Computed values

[r2SCAN] BaCaSb2Te5 in Cmcm, no spin: volume = 35.4 Å³ per atom
[r2SCAN+rVV10] Zn2Nb2Te5 in P-3m1: volume = 24.1 Å³ per atom
[r2SCAN+rVV10] BiSc2Se5 in C2/m: volume = 25.6 Å³ per atom
[r2SCAN+rVV10] BaZnSbTe4 in Pnnm: volume = 37.3 Å³ per atom
[r2SCAN] FeZn in P4/mmm: volume = 12.5 Å³ per atom
[r2SCAN] Rb2K2ZrPo4 in Pmmn: volume = 47.7 Å³ per atom
[r2SCAN+rVV10] BaMg2Te3 in Cmcm: volume = 31.6 Å³ per atom
[r2SCAN+rVV10] Hf2Se5 in C2/m: volume = 25.6 Å³ per atom
[r2SCAN] LaW4N5 in P4/mmm: volume = 12.5 Å³ per atom
[r2SCAN] LiMgGaAlPbBi in P3m1: volume = 24.5 Å³ per atom
[r2SCAN] Fe2Al2Si3 in P-1: volume = 14.3 Å³ per atom
[r2SCAN+rVV10] Y3O4 in P21/c: volume = 16.2 Å³ per atom
[r2SCAN] ScAl2N3 in Amm2: volume = 10.8 Å³ per atom
[r2SCAN] Ca2Gd2O5 in P-3: volume = 15.0 Å³ per atom
[r2SCAN] Hf2SiN4 in C2/m: volume = 11.6 Å³ per atom
[r2SCAN] titanium (Ti) in P6/mmm: volume = 17.1 Å³ per atom; vs experiment: Ti (P63/mmc): volume = 17.64 Å³/atom (diffraction)